First-principles data

LiFeF4 (I41/amd) (at 2.5 GPa) was studied in PBEsol (remark: not the ground state), where its magnetic moment per atom equals 0.8 μB/atom. TaCo2 (Fd-3m) was studied in PBEsol, where its magnetic moment per atom equals 0.2 μB/atom. Experiment gives unstrained MnB2 (AlB2 type, P6/mmm) a saturation moment per atom of 0.0633 μB. MnB2 (P6/mmm) (+2.25% biaxial strain parallel to (0001)) was studied in r2SCAN, where its magnetic moment per atom equals 0.0 μB/atom. Within PBEsol, V6GeGa (Pm-3) is found to have a magnetic moment per atom of 0.2 μB/atom. Within optB86b-vdW, MnCoAsBr (P3m1) (at 4 GPa) is found to have a magnetic moment per atom of 0.6 μB/atom. Within PBE, Sr2HfRuO6 (P4/mmm) (-2.4% biaxial strain parallel to (100)) (remark: doubtful) is found to have a magnetic moment per atom of 0.1 μB/atom. V3MoO6 (R3) was studied in SCAN, where its magnetic moment per atom equals 0.6 μB/atom. Experiment gives unstrained LiNi0.5Mn1.5O4 (alloy, spinel) a saturation moment per atom of 0.469 μB (4.2 K). Li2NiMn3O8 (R-3m) (-1% biaxial strain parallel to (0001)) was studied in LDA+U (remark: not the ground state), where its magnetic moment per atom equals 0.8 μB/atom. CaV4O9 (P4/n) was studied in r2SCAN, where its magnetic moment per atom equals 0.3 μB/atom. Within LDA, Ni2Cl3Br (C2/m) (+3% biaxial strain in the (001) plane, other dimensions held) is found to have a magnetic moment per atom of 0.7 μB/atom. Within r2SCAN, Fe7NiB4 (Amm2) (at 2.5 GPa) is found to have a magnetic moment per atom of 1.3 μB/atom. Within revTPSS, Ru2ZrN3 (I4/mmm) is found to have a magnetic moment per atom of 0.2 μB/atom. Within r2SCAN, Ca5Ni2VO10 (I4/mmm) is found to have a magnetic moment per atom of 0.2 μB/atom. VCr2AlO6 (R3) (-2% biaxial strain in the (0001) plane) was studied in PBE (remark: not the ground state), where its magnetic moment per atom equals 0.8 μB/atom. Measurements on unstrained Co (P63/mmc) find a saturation moment per atom of 1.71 μB (298 K). Within LDA, hcp Co (P63/mmc) (+2.4% biaxial strain in the (0001) plane) is found to have a magnetic moment per atom of 1.5 μB/atom. When AgCrSe2 (hexagonal delafossite-type, polar R3m) is measured, the saturation moment per atom is 0.7 μB (single crystal, in a saturating field, pulsed-field magnetization). AgCrSe2 (R3m) (ferromagnetic (10-11) planes stacked antiferromagnetically) was studied in LDA, where its magnetic moment per atom equals 0.0 μB/atom. Within WC, Li2CoGeO4 (P2/m) is found to have a magnetic moment per atom of 0.4 μB/atom. Within r2SCAN, CoAl (P213) (remark: doubtful) is found to have a magnetic moment per atom of 0.3 μB/atom. Within PBEsol, KVOS (Pmm2) is found to have a magnetic moment per atom of 0.5 μB/atom. MoSn3S8 (R-3m) ((11-20) in-plane biaxial strain of -3.6%, no out-of-plane cell relaxation) was studied in r2SCAN+rVV10, where its magnetic moment per atom equals 0.2 μB/atom. RuCo3Si4 (R3) (-2% biaxial strain parallel to (0001)) was studied in PBEsol, where its magnetic moment per atom equals 0.1 μB/atom. Ba2FeTeO6 (P4/mmm) (ordered P4/mmm structure with 33% unlike-atom pairs) was studied in BLYP+U, where its magnetic moment per atom equals 0.5 μB/atom. CdCuO2 (R3m) (-0.5% axial strain in the [0001] direction) was studied in SCAN, where its magnetic moment per atom equals 0.3 μB/atom. Within PBE+D3(BJ), VSn2S6 (P-3m1) is found to have a magnetic moment per atom of 0.1 μB/atom.